Simulation summary

ZrPO4 [Cm] by r2SCAN -> electron effective mass along the b axis 1.4 mₑ, effective mass of electrons along the crystallographic a axis 1.5 mₑ, m$_e$* (⊥ ab) 4.5 mₑ
Li$_3$MnRuO$_6$ [C2, No. 5] by r2SCAN+U -> electron effective mass along the b axis 6.3 mₑ, effective mass of electrons at an angle of 20° to the normal of the (100) plane 7.5 mₑ, electron effective mass in a direction tilted 20 degrees from the c axis 14 mₑ
ErBiGeO5 [Pbca] by r2SCAN -> conduction-band effective mass along c 0.50 mₑ, electron effective mass along the b axis 0.57 mₑ, effective mass of electrons along the crystallographic a axis 0.59 mₑ
NaTcCl$_4$ [P$\bar{1}$, No. 2] by r2SCAN+rVV10 -> effective mass of electrons at an angle of 9° to the normal of the (100) plane 5.8 mₑ, electron effective mass in a direction tilted 16 degrees from the c axis 8.8 mₑ, conduction-band effective mass at 8° to the b direction 32 mₑ
CaAg$_2$HfF$_8$ [Pmmm, No. 47] by r2SCAN -> electron effective mass along the b axis 0.53 mₑ, conduction-band effective mass along c 0.63 mₑ, effective mass of electrons along the crystallographic a axis 0.66 mₑ
LiAlSnO$_4$ [Imma, No. 74] by r2SCAN -> electron effective mass along the b axis 0.34 mₑ, conduction-band effective mass along c 0.38 mₑ, effective mass of electrons along the crystallographic a axis 0.43 mₑ
iron(III) fluoride [R$\bar{3}$, No. 148] by r2SCAN+U+rVV10 -> effective mass of electrons in the (001) plane 46 mₑ
NH$_4$(H$_2$O$_2$)F [Pnma, No. 62] by r2SCAN+rVV10 -> conduction-band effective mass along c 0.68 mₑ, effective mass of electrons along the crystallographic a axis 15 mₑ, electron effective mass along the b axis 17 mₑ
PbMgMn$_2$Cl$_8$ [P2/m, No. 10] by r2SCAN+U+rVV10 -> electron effective mass along the b axis 3.4 mₑ, electron mass 2° off the [101] direction 8.0 mₑ, electron effective mass along [10$\bar{1}$] 13 mₑ
trigonal tellurium [P3$_1$21, No. 152] by r2SCAN+rVV10 -> effective mass of electrons in the (001) plane 0.087 mₑ, conduction-band effective mass along c 0.086 mₑ [experiment: electron mass 0.167 m_e (single crystal, in the basal plane, 300 K, at photon energy 44.3 meV, nonparabolic band, cyclotron resonance), electron mass 0.07 m_e (along c)]
Mg2CoCr3S8 [R-3m] by r2SCAN -> effective mass of electrons in the (001) plane 0.82 mₑ, conduction-band effective mass along c 0.58 mₑ
La$_7$OsBr$_{12}$ [R$\bar{3}$, No. 148] by r2SCAN+rVV10 -> effective mass of electrons in the (001) plane 5.9 mₑ, conduction-band effective mass along c 0.24 mₑ